Computed values

compound; space group; case; method; result; expt.
L12 Mn3Ge; Pm-3m; +2% biaxial strain in the (001) plane, other dimensions held; DFT-PBEsol; "DOS within ~0.2 eV of E_F 1.213 states/eV per atom; mean carrier speed at the Fermi energy 1.801 10⁵ m/s; spin polarisation in the vicinity of the Fermi level 52.83 %; largest atomic spin magnetic moment 1.764 μ_B; ΔE vs. the undeformed cell 12.43 meV atom⁻¹; ⟨σ_∥⟩ (tension positive) 7.922 GPa"; unstrained Mn3Ge (Pm-3m): ordered moment 0.87 μB (powder, for Mn, saturation magnetisation per Mn)
Ag1 Al2 Cu1; Pmm2, No. 25; -; r2SCAN+rVV10; "DOS within ~0.2 eV of E_F 0.182 states/eV per atom; mean carrier speed at the Fermi energy 8.282 10⁵ m/s"; -